DFT results

Within DFT (LDA), CaScAg2Pb2 (space group P-3m1) is found to have a calculated band gap Eg of 0.00 eV.

high-temperature hexagonal barium aluminate was studied in DD-PBE0, where its calculated band gap Eg equals 7.27 eV. As measured, BaAl2O4 (P63) has an optical gap of 6.5 eV (roughly, at 10 K, by ultraviolet excitation spectroscopy, on a powder).

Within hybrid DFT (HSE06), RbBaSb (space group P6_3/mmc) is found to have a calculated band gap Eg of 0.90 eV.

CsK2TlCl4 (space group P2/m) (+1.6% biaxial strain in the (001) plane) was studied in hybrid DFT (HSE06), where its calculated band gap Eg equals 5.10 eV.

SrGeSeO6 (space group P312) was studied in DD-r2SCANH, where its calculated band gap Eg equals 6.37 eV.

Au5Cu4 (space group I4/mmm) was studied in r2SCAN+rVV10+SOC, where its calculated band gap Eg equals 0.00 eV.

Within DFT-PBEsol, ScIrGa2 (space group Cmcm) (at 3 GPa) is found to have a calculated band gap Eg of 0.00 eV.

Within rMS-RPBEl, Sr2PdPtO6 (space group P312) is found to have a calculated band gap Eg of 1.66 eV.

Within PBEsol+SOC, NaSbTe2 (space group R-3m) is found to have a calculated band gap Eg of 0.54 eV. Experimentally, NaSbTe2 (alloy, Fm-3m) has a band gap of 0.47 eV.

Within GLLB-SC, MgZn3S4 (space group P3m1) (on the lattice of MgCd3S4) is found to have a calculated band gap Eg of 2.95 eV. In the lab, Zn0.75Mg0.25S (alloy, P63mc) shows a band gap of 3.95 eV (film, 300 K, optical transmission).

Cs3LaSc2S6 (space group Cm) was studied in hybrid DFT (HSE06), where its calculated band gap Eg equals 3.06 eV.

Within evGW0@r2SCAN, RbIO3 (space group R3m) (on the lattice of CsIO3) is found to have a calculated band gap Eg of 5.81 eV. In experiments on unstrained RbIO3 (R3m), the optical gap is 4.0 eV (at an unstated temperature).

CoCu2Sn2 (space group P3m1) (at 16 GPa) was studied in hybrid DFT (HSE06), where its calculated band gap Eg equals 0.00 eV.

Al4P3Sb (space group Amm2) (-3.6% uniaxial strain along [100], other dimensions held) was studied in DFT (r2SCAN), where its calculated band gap Eg equals 0.18 eV.

Within HSE12, Ca3YLu2Ir6 (space group Cmmm) is found to have a calculated band gap Eg of 0.00 eV.

Zr3MoCN3 (space group Amm2) was studied in r2SCAN+SOC, where its calculated band gap Eg equals 0.00 eV.